First-principles data

| Formula | Symmetry | System | Functional | Remark | Highest zone-center phonon frequency [cm-1] | expt. |
|---|---|---|---|---|---|---|
| NbS2Cl2 | C2/m | - | rVV10 | without LO-TO splitting | 561 | - |
| ScIr2Ga2 | I4/mmm | on the lattice of LaIr2Ga2 | MACE-MPA-0 (machine-learned potential) | without LO-TO splitting | 213 | - |
| Mg2Si | Fm-3m | -1.5% biaxial strain in the (110) plane | PBEsol | without LO-TO splitting | 304 | unstrained Mg2Si (Fm-3m): highest zone-centre phonon = 266.9 cm⁻¹ (300 K, infrared-active TO mode) |
| Cs2PoBrCl5 | I4mm | +3% biaxial strain parallel to (100) | r2SCAN | without LO-TO splitting | 274 | - |
| In2Al4P3As3 | P3m1 | - | r2SCAN | without LO-TO splitting | 459 | - |
| SnGe2SiO8 | P-4 | - | PBEsol | without LO-TO splitting | 982 | - |
| ZrNbMoP3 | R3 | with the lattice vectors of TaNbMoP3 | PET-MAD-S 1.6 (machine-learned potential) | without LO-TO splitting | 409 | - |
| CuIn4AlS8 | P-42m | on the lattice of CuIn4AlSe8 | r2SCAN | without LO-TO splitting | 407 | - |